Simulation summary

Formula  Space group  System  Functional  Remark  Result  measured
CHfNZr  P3m1  -  PBE  -  density of states within about 0.2 eV of the Fermi level 0.317 states/eV per atom; mean Fermi velocity 5.080 10⁵ m/s; Drude plasma energy (mean over directions) 4.351 eV; Drude plasma energy (in the basal plane) 3.646 eV; Drude plasma energy (along c) 5.497 eV; resistivity times mean free path, ρλ (mean over directions) 14.26 10⁻¹⁶ Ω m²  -
Ca₄O₅Zn  I4/mmm  -  PBEsol  -  calculated band gap 2.40 eV  -
Mg₂O₆SnZr  Fm3̄m  -  MACE-MPA-0 (machine-learned potential)  -  volume 13.5 Å³ per atom  -
BaIn₂P₂  P6₃/mmc  -  PBEsol  without LO-TO splitting  highest zone-center phonon 263 cm⁻¹  -
MoSeTe  P6̄m2  -0.75% biaxial strain in the (0001) plane  PBE+D3(BJ)  without LO-TO splitting  highest zone-center phonon 339 cm⁻¹  -
ordered BaZr₀.₅Ti₀.₅O₃  Pmm2  -1% biaxial strain in the (001) plane  PBEsol  -  calculated band gap 2.36 eV  unstrained BaZr0.5Ti0.5O3 (alloy, Pm-3m): band gap 3.3 eV (diffuse reflectance)
Al₆MoNb  Cmmm  -  r²SCAN  -  bulk modulus 144 GPa  -
Cr₃Na₂NiO₈  R3̄m  -  PBE+U  -  magnetic moment 0.57 μB per atom  -
CN₂Ru₃  Amm2  -  PBEsol  -  formation energy 0.60 eV per atom  -
AgCu₃O₂  R3̄m  -  SevenNet-l3i5 (machine-learned potential)  doubtful: it relaxed to a cell whose proportions differ from the given one's by over 8%; without LO-TO splitting  highest zone-center phonon 599 cm⁻¹  -
ZrSi2C2Sn  P3m1  -  PET-OMat-S (machine-learned potential)  -  volume 15.9 Å³ per atom  -
3R-MoSe₂  R3m  -3% biaxial strain in the (0001) plane  LDA  -  lowest optical phonon at the zone centre (negative if imaginary) 174.2 cm⁻¹  -
O₆PbSnSrTi  Pmmm  -  LDA+U  -  electron effective mass 0.40 electron masses  -
CuAu-ordered AgInSe₂  -  -  LDA  doubtful  shear modulus (Hill average) 13.95 GPa; Young's modulus (Hill average) 38.87 GPa; elastic constant C11 84.20 GPa; elastic constant C12 42.74 GPa; elastic constant C13 54.90 GPa; elastic constant C33 74.49 GPa  -
GeSi₂  Imma  at 6 GPa  GFN1-xTB (tight binding)  -  lowest optical phonon at the zone centre (negative if imaginary) 75.43 cm⁻¹  -
Se₈VWZr₂  -  free-standing 2D crystal, +1.2% biaxial strain in its plane  PBEsol  not the ground state  calculated band gap 0.00 eV  -